Simulation summary

PBE+D3(BJ) run on WSeTe in P-6m2, +2% biaxial strain in the (0001) plane finished: strain perpendicular to the (0001) plane = -0.808 %
rev-vdW-DF2 run on Ge4SSe3 in Pm, -0.5% biaxial strain in the (001) plane finished: electron effective mass = 0.25 mₑ
PET-OMat-S (machine-learned potential) run on chromium niobium carbide (CrNbC₂) in P6̄m2, no. 187 (remark: without LO-TO splitting) finished: highest Γ-point phonon frequency = 695 1/cm
HSE06@PBE run on MgPbSSe in R3m, -0.8% biaxial strain in the (11-20) plane finished: calculated minimum direct band gap = 1.625 eV
PBE+D3(BJ) run on lithium gallium chloride (LiGaCl₄) in C2/m, no. 12 finished: volume per atom = 21.1 Å³ per atom
DFT-LDA run on HgGeO₃ in R32, no. 155, at 12 GPa finished: volume per atom = 10.7 Å³ per atom
r2SCAN meta-GGA run on GeSiO₄ in I4̄, no. 82, +2.4% (110) biaxial strain, out-of-plane dimension fixed finished: electron effective mass = 0.54 mₑ
DFT (PBEsol) run on 2H-ZnSe, under biaxial strain of -1.5% in the (0001) plane finished: lattice parameter a = 3.920 Å, unit-cell parameter c = 6.601 Å, density = 5.458 g/cc, mean distance to the closest neighbouring atom = 2.422 Å, shortest Zn–X distance (X in the first shell) = 2.422 Å, maximum first-shell Zn–neighbour separation r_max = 2.439 Å [observed: unstrained ZnSe (wurtzite, P63mc): a = 4 Å (metastable phase), density = 5.26 g/cm³ (300 K)]
r2SCAN+D3(BJ)-ATM run on barium aluminum hafnium oxide (BaAl₂HfO₆) in R32, no. 155 finished: ΔH_f = -3.18 eV per atom
r2SCAN+D3(BJ) run on MoSeS in P3̄m1, no. 164, under biaxial strain of -1.6% in the (0001) plane (remark: doubtful) finished: electron effective mass = 0.64 mₑ
DFT (PBEsol) run on iridium platinum palladium silicide (Ir₂PtPdSi₄) in Pm, no. 6 finished: mean distance d_avg of the 10 nearest atoms from the Pd site = 2.669 Å
DFT-LDA run on bixbyite In₂O₃ in Ia3̄, no. 206 (remark: doubtful: it includes the strain energy of another functional's geometry) finished: ΔH_f = -1.94 eV per atom [observed: formation enthalpy = -907.1 kJ/mol (298 K)]
DFT (PBEsol) run on barium lead titanium oxide (BaPbTi₂O₆) in Pmm2, no. 25 (remark: doubtful) finished: hole conductivity effective mass (directional harmonic mean) = 0.881 mₑ
DFT-LDA run on spinel CuCrTiS₄ in Imma, no. 74, under biaxial strain of +1% in the (100) plane finished: density of states within about 0.4 eV of the Fermi energy = 0.326 states/eV per atom, spin polarization P close to the Fermi level = 37.01 %, maximum atom-resolved spin moment = 3.086 μ_B
r2SCAN meta-GGA run on LaScSi2O7 in C2, +2.4% biaxial strain in the (010) plane finished: volume per atom = 13.1 Å³ per atom
r2SCAN meta-GGA run on rock-salt ScS, under biaxial strain of +2% in the (001) plane finished: density = 3.482 g/cc, mean distance to the closest neighbouring atom = 2.594 Å, shortest S–X distance (X in the first shell) = 2.594 Å, maximum first-shell S–neighbour separation r_max = 2.661 Å, strain perpendicular to the (001) plane = -0.563 % [observed: unstrained ScS (Fm-3m): density = 3.66 g/cm³ (x-ray)]
DFT (PBEsol) run on ZrNb2C3 in P-3m1 finished: density = 7.518 g/cc, mean distance to the closest neighbouring atom = 2.247 Å, lattice parameter a = 3.195 Å, unit-cell parameter c = 7.825 Å, mean distance d_avg of the 6 nearest atoms from the Nb site = 2.236 Å
vdW-DF-cx run on As₂Se₃ in C2/m, no. 12 finished: volume per atom = 23.5 Å³ per atom [observed: volume = 23.13 Å³/atom (diffraction)]
DFT (PBEsol) run on intermetallic Fe₂Ni in C2/m, no. 12 finished: calculated band-gap energy = 0.00 eV
CHGNet 0.3.0 (machine-learned potential) run on scandium gallium bismuth oxide (ScGaBi₂O₆) in R3, no. 146, uniaxially strained by -0.8% along [112̄0] finished: E_strained − E_unstrained = 0.224 meV atom⁻¹, uniaxial stress σ (positive in tension) = -0.715 GPa
PET-OMat-S (machine-learned potential) run on Mo2PtAg in Pmm2, -3.6% uniaxial strain along [010], other dimensions held finished: E_strained − E_unstrained = 27.14 meV atom⁻¹, uniaxial stress σ (positive in tension) = -16.07 GPa
r2SCAN+D3(BJ) run on CdZn₂S₂Te in Imm2, no. 44 finished: electron effective mass = 0.14 mₑ
DFT (PBE) run on strontium magnesium platinum oxide (Sr₃MgPtO₆) in R3̄c, no. 167 finished: lattice parameter a = 9.729 Å, unit-cell parameter c = 11.23 Å, density = 6.257 g/cc, mean distance to the closest neighbouring atom = 2.182 Å [observed: a = 9.648, c = 11.117 Å (K4CdCl6 type, powder, X-ray Rietveld refinement)]
revTPSS run on potassium tantalum sulfide (KTaS₃) in Pm3̄m, no. 221 finished: volume per atom = 22.8 Å³ per atom